Simulation summary

formula	symmetry	system	theory	remark	result	expt.
A15 Nb3Pt	-	-	PET-MAD-S 1.6 (machine-learned potential)	-	cell volume per atom 17.3 A^3/atom	volume = 17.13 Å³/atom (diffraction)
CaZnP	C2/m	-	optB88-vdW	doubtful: it includes the strain energy of another functional's geometry	formation energy -0.86 eV/atom	-
CdZr3	I4/mmm	-	LAK	-	density of electronic states g(E) within roughly 0.4 eV on either side of the Fermi level 0.906 states/eV per atom	-
CrRu3Zn2	P4/mmm	-	PBEsol	-	spin polarisation of the electronic states near the Fermi level 16.04 %	-
Co2Cu3Pd3	Pmmm	1 + 1 superlattice	PBEsol	-	cell volume per atom 12.5 A^3/atom	-
Cu2InAlS2TeSe	P1	1 + 1 superlattice	r2SCAN	-	formation energy -0.64 eV/atom	-
Ca4Mg3Cd	Im-3m	-	HSE06	-	formation energy -0.13 eV/atom	-
In2Ga2N3As	P3m1	-	PBEsol	-	cell volume per atom 16.0 A^3/atom	-
InGaBiAs	P-4m2	2 + 2 superlattice	HSE06	-	calculated band gap 0.00 eV	-
HfVTe4	P-3m1	2 + 2 superlattice	LDA+SOC	-	magnetic moment 0.21 μ_B/atom	-
KInAs	C2/m	-	r2SCAN	-	formation energy -0.58 eV/atom	-
Ti4CoCuAl4	P4mm	2 + 2 superlattice	PBEsol	-	density of electronic states g(E) within roughly 0.4 eV on either side of the Fermi level 0.768 states/eV per atom	-
Ta2Zr2In2AlGa	P4mm	3 + 3 superlattice	r2SCAN	-	density 9.519 g/cm³; ⟨d_NN⟩ 2.891 Å; a 2.991 Å; lattice constant c 50.92 Å; average distance from Al to its 12 nearest neighbors 2.926 Å; average distance from Ga to its 12 nearest neighbors 2.898 Å	-
MgZrCo4	F-43m	-	EAM (force field)	-	cell volume per atom 14.1 A^3/atom	-
Cu4Sn2BiSb	P-6m2	2 + 2 superlattice	MGGAC	-	density of electronic states g(E) within roughly 0.4 eV on either side of the Fermi level 0.353 states/eV per atom	-
Hf2AgN	P63/mmc	-	OFR2	-	cell volume per atom 15.7 A^3/atom	-
Ni2ZrTi	P-1	4 + 4 superlattice	PET-OMat-S (machine-learned potential)	-	formation energy -0.41 eV/atom	-
BaAg2As2	I4/mmm	-	r2SCAN	-	density of electronic states g(E) within roughly 0.4 eV on either side of the Fermi level 0.327 states/eV per atom	-
Sn4SSeTe2	R-3m	-	PBEsol	-	cell volume per atom 27.8 A^3/atom	-
Fe2RuRhPt2	P4mm	1 + 1 superlattice	PBEsol	not the ground state	cell volume per atom 13.2 A^3/atom	-
VSe2H	-	2D sheet, two layers, parallel, Se over V	HSE06+D3	-	ionisation energy 5.93 eV	-
Fr2ZnCdAs2	P-6m2	1 + 1 superlattice	vdW-DF-cx	-	incompressibility 29 GPa	-
CsHTe	P21/m	-	HSE06	-	formation energy -0.64 eV/atom	-
Hf2Au2InGa	R3m	1 + 1 superlattice	HSE12	-	cell volume per atom 20.9 A^3/atom	-